DFT results

formula  symmetry  system  observed  method  remark  highest phonon wavenumber at q = 0 (without LO–TO splitting) [cm^-1]
SnSr2I6  C2/m  +3% (001) biaxial strain  -  LDA  without LO-TO splitting  147
AgCuCdSiSe4  I-4  -  -  GGA-PBEsol  without LO-TO splitting  394
chalcopyrite zinc germanium dinitride  -  -  ZnGeN2 (Pna21): highest zone-centre phonon = 785.9 cm⁻¹ (single crystal, polarized micro-Raman)  PET-OMat-S+D3(BJ) (machine-learned potential)  without LO-TO splitting  735
NiSrH6  R-3m  -  -  AM05  without LO-TO splitting  1985
GaAl2Zn3Ir6  Immm  strained +1.2% in shear between [001] and [010]  -  r²SCAN  without LO-TO splitting  335
MgZn3S2Te2  R3m  -  -  GGA-PBEsol  without LO-TO splitting  329
GaTi2LaC  P4/mmm  -  -  r²SCAN  doubtful: the cells may be in different spin or electronic states, so their differences needn't come from the stated change; without LO-TO splitting  505
SrGeF  R-3m  -  -  SevenNet-0+D3(BJ) (machine-learned potential)  without LO-TO splitting  242
HgCu2BrCl2I  P1  -0.8% (001) biaxial strain  -  HSE  without LO-TO splitting  216
scheelite-type scandium orthovanadate  -  -  highest zone-centre phonon = 826.1 cm⁻¹ (powder, Raman)  vdW-DF3-opt1  without LO-TO splitting  822
Li2NaZnF6  I4/m  -  -  r²SCAN  without LO-TO splitting  649
fergusonite lanthanum orthoniobate  -  -1.6% [001] uniaxial strain  LaNbO4 (C2/c): highest zone-centre phonon = 803 cm⁻¹ (at room temperature, by Raman spectroscopy, on a polycrystal)  r²SCAN  without LO-TO splitting  803
Pb2Zn2CaBa  P-3m1  -  -  HSEsol  without LO-TO splitting  188
BiPbPtO6  P312  -  -  GGA-PBEsol  without LO-TO splitting  554
ordered Sn2.5Ge0.5C2  I-4  -  -  PET-MAD-S 1.6 (machine-learned potential)  without LO-TO splitting  582
Sn3Si2Ge  Imm2  -0.5% biaxial strain in the (001) plane  -  GFN1-xTB (tight binding)  without LO-TO splitting  396
LiRbGeF6  P312  -  -  r²SCAN  without LO-TO splitting  612
PdWNbZr  Immm  under uniaxial strain of +2% in the [010] direction, other dimensions fixed  -  GGA-PBEsol  without LO-TO splitting  240
Au5Se  P-62m  -  -  GGA-PBEsol  without LO-TO splitting  139
PdFe4V  F-43m  -  -  r²SCAN  doubtful; without LO-TO splitting  443
Ga5PSb4  R3m  -  -  PET-OMAD-S (machine-learned potential)  without LO-TO splitting  335
LaSr2Ba  P4/mmm  -  -  GGA-PBEsol  without LO-TO splitting  106
PtCu  Pm-3m  -  -  BEEF-vdW  without LO-TO splitting  198
Ca2La4Mn2ON  I4/mmm  -  -  PET-OMat-S (machine-learned potential)  without LO-TO splitting  330